First-principles data

When LiLuF4 (I41/a) is measured, the band gap is 10.4 eV (scheelite, single crystal). Calculations on LiLuF4 in I41/a with PBE yield a computed band-gap energy of 7.4 eV.
Calculations on MnZrO3 in R3c with r2SCAN+U yield a formation energy per atom of -3.1 eV/atom.
Calculations on Li2FeO3 in Cc with HSE06 yield a magnetic moment per atom of 0.0 μB/atom.
With r2SCAN, we obtain for Ca2La2Sn3 in I213 a formation energy per atom of -0.8 eV/atom.
With r2SCAN, we obtain for TiWFeB2 in Cmmm a mean atomic volume of 10 Å3/atom.
Calculations on Y2ScH6 in I4/mmm with r2SCAN yield a ρ_calc of 3.90 g/cm³, a decomposition energy (negative if stable) of 17 meV atom⁻¹, a cohesive energy of 3.69 eV/atom and a total density of states (TDOS) at E_F of 0.23 per eV per atom.
Calculations on CoRuF6 in R-3 with PBE yield a ρ_calc of 4.18 g/cm³, a decomposition energy (negative if stable) of -51 meV atom⁻¹, a cohesive energy of 4.09 eV/atom and a total density of states (TDOS) at E_F of 0.80 per eV per atom.
Calculations on Li2Hg3 in I213 with r2SCAN yield a computed band-gap energy of 0.0 eV.
With r2SCAN+U, we obtain for Sr4Fe3ReO12 in Im-3m a computed minimum direct energy gap of 0.74 eV.
Calculations on Gd4N2S3 in C2/m with r2SCAN yield a G-modulus of 44 GPa and an E-modulus of 112 GPa.
With r2SCAN, we obtain for NiAlS2 in Cmmm a largest local moment of 0.89 μB, a volume magnetization μ_0M of 0.00 T and an E(lowest non-FM order) − E(FM) of -11 meV per magnetic atom.
With r2SCAN+rVV10, we obtain for KLiNd2Mo4O16 in C2/c a G-modulus of 28 GPa and an E-modulus of 71 GPa.
With derived from diffusion Monte Carlo on cohesion (with LDA's fixed nodes, against r2SCAN+rVV10), we obtain for RbClF2 in P4/mmm a DMC lowering of the cohesive energy of 0.16 eV/atom.
With r2SCAN, we obtain for K2BeS2 in P21/c a mean atomic volume of 26 Å3/atom.
With r2SCAN, we obtain for Ti2GaC MAX phase a mean atomic volume of 14 Å3/atom.
Calculations on ordered Cs2W0.25Mo0.75O4 in Pm with HSE06 yield a formation energy per atom of -2.1 eV/atom.
Experiment gives KI (Fm-3m) a formation enthalpy of -330 kJ/mol (298 K, thermochemical table). With PBE, we obtain for KI in Fm-3m a formation energy per atom of -1.5 eV/atom.
With PBE, we obtain for Mn3Co4Sn in P4/mmm a mean atomic volume of 13 Å3/atom.
With r2SCAN, we obtain for KWF7 in Cmcm a mean atomic volume of 22 Å3/atom.
With r2SCAN, we obtain for Hf2Se (dihafnium selenide) in P63/mmc a ρ_calc of 11.56 g/cm³, a decomposition energy (negative if stable) of -43 meV atom⁻¹, a cohesive energy of 6.02 eV/atom and a total density of states (TDOS) at E_F of 0.35 per eV per atom.
With r2SCAN, we obtain for LaI3 in I4/m a magnetic moment per atom of 0.0 μB/atom.
Measurements on Sm2Zn6Ge3 (P-62m) find a volume of 18.48 Å³/atom (diffraction). Calculations on Sm2Zn6Ge3 in P-62m with PBE yield a mean atomic volume of 19 Å3/atom.
In the lab, WO3 (P21/c) shows a smallest direct gap of 3.5 eV (direct optical gap, photoelectrochemical). Calculations on tetragonal tungstic oxide in P4/ncc with HSE06 yield a computed minimum direct energy gap of 2.40 eV.
Calculations on SrCo2O3 in Cmc21 with r2SCAN+U yield a mean atomic volume of 14 Å3/atom.
With r2SCAN, we obtain for Ca5SiAs2 in Ama2 a ρ_calc of 2.91 g/cm³, a decomposition energy (negative if stable) of 15 meV atom⁻¹, a cohesive energy of 3.65 eV/atom and a total density of states (TDOS) at E_F of 0.04 per eV per atom.
Calculations on Na2BaCdBi2 in Pmc21 with HSE06 yield a computed band-gap energy of 0.0 eV.
With r2SCAN, we obtain for RhIrPt in P4mm a mean atomic volume of 14 Å3/atom.
Calculations on Ba3SrTa2O9 in P-3m1 with r2SCAN yield a clamped-ion permittivity ε_∞ computed with the r2SCAN functional of 4.10.
With r2SCAN, we obtain for half-Heusler TmNiSb a ρ_calc of 9.53 g/cm³ and a decomposition energy (negative if stable) of -126 meV atom⁻¹.
Calculations on Ta2Fe in I4/mcm with r2SCAN yield a largest local moment of 1.72 μB, a volume magnetization μ_0M of 0.00 T, an absolute spin polarisation at the Fermi level of 0.0 % and an E(lowest non-FM order) − E(FM) of -29 meV per magnetic atom.
Calculations on LiVCl3 in C2/m with r2SCAN+U+rVV10 yield a formation energy per atom of -1.8 eV/atom.
Experimentally, LaRhSi (P213) has a band gap of 0 eV (cubic, a metal, no gap). Calculations on LaRhSi in P213 with HSE06 yield a computed band-gap energy of 0.0 eV.